Calculated properties

At the LDA level, ordered In2Se2.5S0.5 (space group Cm, #8) shows a volume of 24 Å³/atom.

Measurements on MgSO4 (Cmcm) find a volume of 10.96 Å³/atom (4 K, diffraction). At the PET-MAD-S 1.6 (machine-learned potential) level, magnesium sulphate (space group Cmcm, #63) shows a volume of 12 Å³/atom.

According to GGA-PBEsol, HgPbSe (space group P3m1, #156) has a volume of 28 Å³/atom.

At the LAK level, ZrZnSn (space group P6_3/mmc, #194) shows a volume of 21 Å³/atom.